PBEsol gives HgSe in P3221, no. 154 (+0.8% axial strain in the [1-100] direction) a cell volume per atom of 25.5 Å3/atom. Experiment gives unstrained HgSe (F-43m) a volume of 28.15 Å³/atom (diffraction).
PBEsol+DMFT predicts that TiMnFe2Ir2Al2 in P-4m2, no. 115 has a maximum long-time d-shell magnetic moment in the paramagnetic phase of 3.221 μB and a maximum short-time (τ = 0) d-shell moment of 3.455 μB.
r2SCAN gives MgAl2Te4 in Ama2, no. 40 (same cell size and shape as MgGa2Te4) a calculated Eg of 1.43 eV.
PBEsol predicts that Cs2SeI6 in Fm-3m has a cell volume per atom of 40.8 Å3/atom.